Simulation summary

With PET-OMat-S (machine-learned potential), we obtain for monoclinic Y2SbSe (C2/m, no. 12) a maximum zone-centre phonon frequency ω_max of the modelled cell of 181.2 cm^-1. Calculations on monoclinic ordered LiIn0.5Al0.5Se0.5S1.5 (Cm, no. 8) with PBEsol yield a maximum zone-centre phonon frequency ω_max of the modelled cell of 448.5 cm^-1 and an enthalpy of mixing ΔH_mix from the I-42m end members Li2InAlSe4 and Li2InAlS4 of 2.474 meV/atom. Calculations on monoclinic HgTeS2 (C2/m, no. 12) with LDA (remark: doubtful: it relaxed to a cell whose proportions differ from the given one's by over 8%) yield a maximum zone-centre phonon frequency ω_max of the modelled cell of 340.1 cm^-1. Calculations on monoclinic ordered Cd0.5Hg0.5Se0.5S0.5 (Cc, no. 9) with WC yield a maximum zone-centre phonon frequency ω_max of the modelled cell of 283.6 cm^-1. Calculations on tetragonal MgK2ZnH5F (I4mm, no. 107) with HSE06 yield a maximum zone-centre phonon frequency ω_max of the modelled cell of 1407 cm^-1. Calculations on orthorhombic ZrTiNbAu (Cmm2, no. 35) with PET-OMat-S (machine-learned potential) yield a maximum zone-centre phonon frequency ω_max of the modelled cell of 244.5 cm^-1. With MACE-MPA-0+D3(BJ) (machine-learned potential), we obtain for monoclinic Bi3SbTe6 (Cm, no. 8) a maximum zone-centre phonon frequency ω_max of the modelled cell of 167.9 cm^-1 and an enthalpy of mixing ΔH_mix from the P-3m1 end members Sb2Te3 and Bi2Te3 of 1.036 meV/atom. With HSE06, we obtain for orthorhombic ordered Al0.5Ga0.5P0.75As0.25 (Fmm2, no. 42) a maximum zone-centre phonon frequency ω_max of the modelled cell of 438.7 cm^-1. With PET-OMat-S+D3(BJ) (machine-learned potential), we obtain for monoclinic ordered Al1.5In0.5S3 (Cm, no. 8) a maximum zone-centre phonon frequency ω_max of the modelled cell of 515.8 cm^-1 and an enthalpy of mixing ΔH_mix from the I41md end members In2S3 and Al2S3 of -2.732 meV/atom. With r²SCAN, we obtain for rock-salt CaSe a maximum zone-centre phonon frequency ω_max of the modelled cell of 199.1 cm^-1. With r²SCAN, we obtain for monoclinic ordered K0.5Rb1.5LiBi (Pm, no. 6) a maximum zone-centre phonon frequency ω_max of the modelled cell of 415.6 cm^-1 and an enthalpy of mixing ΔH_mix from the Cmcm end members Rb2LiBi and K2LiBi of 2.332 meV/atom. Calculations on monoclinic ordered Mg0.5Cd0.5B2C2 (P2/m, no. 10) with PBEsol yield a maximum zone-centre phonon frequency ω_max of the modelled cell of 1142 cm^-1. With PET-MAD-S 1.6 (machine-learned potential), we obtain for monoclinic PdAu (Cm, no. 8) a maximum zone-centre phonon frequency ω_max of the modelled cell of 177.4 cm^-1 and a mixing energy relative to Pd and Au in the P63/mmc structure of -74.78 meV/atom. Calculations on fcc Ru with r²SCAN yield a maximum zone-centre phonon frequency ω_max of the modelled cell of 139.9 cm^-1, a Hill-averaged Poisson ratio of 0.260, a longitudinal wave speed c_L in a polycrystal of 6.914 km/s, a transverse acoustic velocity v_T in polycrystalline form of 3.939 km/s and a θ_D from the mean sound velocity of 545.9 K. In the lab, Ru (P63/mmc) shows a longitudinal speed of sound of 6.534 km/s (298 K) and a Debye temperature of 600 K (0 K). In the lab, Ru (hcp, P63/mmc) shows a Poisson's ratio of 0.25 (298 K, annealed) and a transverse speed of sound of 3740 m/s. Calculations on tetragonal RbIn2IBr2 (I4/mmm, no. 139) with r²SCAN yield a maximum zone-centre phonon frequency ω_max of the modelled cell of 118.2 cm^-1. With PBEsol, we obtain for BeZn3Te4 (P-43m) a maximum zone-centre phonon frequency ω_max of the modelled cell of 426.5 cm^-1 and an enthalpy of mixing ΔH_mix from the F-43m end members ZnTe and BeTe of 11.89 meV/atom. With r²SCAN, we obtain for monoclinic InGa2BP4 (Cm, no. 8) a maximum zone-centre phonon frequency ω_max of the modelled cell of 679.1 cm^-1. With r²SCAN, we obtain for monoclinic Pb6Se2S3 (C2, no. 5) a maximum zone-centre phonon frequency ω_max of the modelled cell of 204.7 cm^-1 and an enthalpy of mixing ΔH_mix from the C2/m end members Pb6S5 and Pb6Se5 of 6.083 meV/atom. Calculations on orthorhombic Zr3SnO8 (Immm, no. 71) with PET-OMAD-S (machine-learned potential) yield a maximum zone-centre phonon frequency ω_max of the modelled cell of 742.2 cm^-1 and an enthalpy of mixing ΔH_mix from the P42/mnm end members SnO2 and ZrO2 of 17.70 meV/atom. Calculations on 3C-GeC with r²SCAN yield a maximum zone-centre phonon frequency ω_max of the modelled cell of 762.4 cm^-1 and a mixing energy relative to Ge and C in the Fd-3m structure of 312.0 meV/atom. With SevenNet-0 (machine-learned potential), we obtain for tetragonal Cs2Rb2OIBr (I4mm, no. 107) a maximum zone-centre phonon frequency ω_max of the modelled cell of 184.3 cm^-1 and an enthalpy of mixing ΔH_mix from the I4/mmm end members Cs2Rb2OBr2 and Cs2Rb2OI2 of 2.185 meV/atom. Calculations on tetragonal Ga2GeSe (I-42d, no. 122) with HSE06 yield a maximum zone-centre phonon frequency ω_max of the modelled cell of 297.6 cm^-1. Calculations on rock-salt YS with PBEsol yield a maximum zone-centre phonon frequency ω_max of the modelled cell of 300.6 cm^-1, a Hill-averaged Poisson ratio of 0.302, a longitudinal wave speed c_L in a polycrystal of 5.828 km/s, a transverse acoustic velocity v_T in polycrystalline form of 3.102 km/s and a θ_D from the mean sound velocity of 378.2 K. When it is measured, the Poisson's ratio is 0.284 (single crystal, isotropic average of ultrasonic single-crystal elastic constants), the longitudinal speed of sound is 5794 m/s, or 5.794 km/s (NaCl type, polycrystal), the transverse speed of sound is 3181 m/s (NaCl type, polycrystal) and the Debye temperature is 358 K (single crystal, calorimetric, low-temperature specific heat). Calculations on orthorhombic CsRbInBr5 (Pmmm, no. 47) with optB88-vdW yield a maximum zone-centre phonon frequency ω_max of the modelled cell of 186.8 cm^-1. With r²SCAN, we obtain for triclinic ordered InAl0.5Ga0.5Se3 (P1, no. 1) a maximum zone-centre phonon frequency ω_max of the modelled cell of 402.4 cm^-1 and an enthalpy of mixing ΔH_mix from the Cc end members InAlSe3 and InGaSe3 of 0.455 meV/atom. With HSE06+D3, we obtain for triclinic SeS3 (P1, no. 1) a maximum zone-centre phonon frequency ω_max of the modelled cell of 509.8 cm^-1 and a mixing energy relative to S and Se in the C2221 structure of 19.26 meV/atom. With r²SCAN, we obtain for trigonal Ag3Al2GaS6 (P31m, no. 157) a maximum zone-centre phonon frequency ω_max of the modelled cell of 416.0 cm^-1 and an enthalpy of mixing ΔH_mix from the P3m1 end members AgAlS2 and AgGaS2 of 1.581 meV/atom. Calculations on trigonal TiAs2O6F2 (P-3m1, no. 164) with r²SCAN+D3(BJ) yield a maximum zone-centre phonon frequency ω_max of the modelled cell of 1034 cm^-1. With r²SCAN, we obtain for NaH2N (Pmmn) a maximum zone-centre phonon frequency ω_max of the modelled cell of 3454 cm^-1. With HSE06, we obtain for ZnCdAlGa3O8 (P-1) a maximum zone-centre phonon frequency ω_max of the modelled cell of 718.5 cm^-1 and an enthalpy of mixing ΔH_mix from the C2/m end members ZnCdGa4O8 and ZnCdAl4O8 of -7.494 meV/atom. With PBEsol, we obtain for monoclinic ordered In0.5Ga0.5P0.5Sb0.5 (Cm, no. 8) a maximum zone-centre phonon frequency ω_max of the modelled cell of 337.7 cm^-1. Calculations on CdGeAsP (I212121) with PET-MAD-S 1.6 (machine-learned potential) yield a maximum zone-centre phonon frequency ω_max of the modelled cell of 351.1 cm^-1 and an enthalpy of mixing ΔH_mix from the I-42d end members CdGeP2 and CdGeAs2 of 4.712 meV/atom.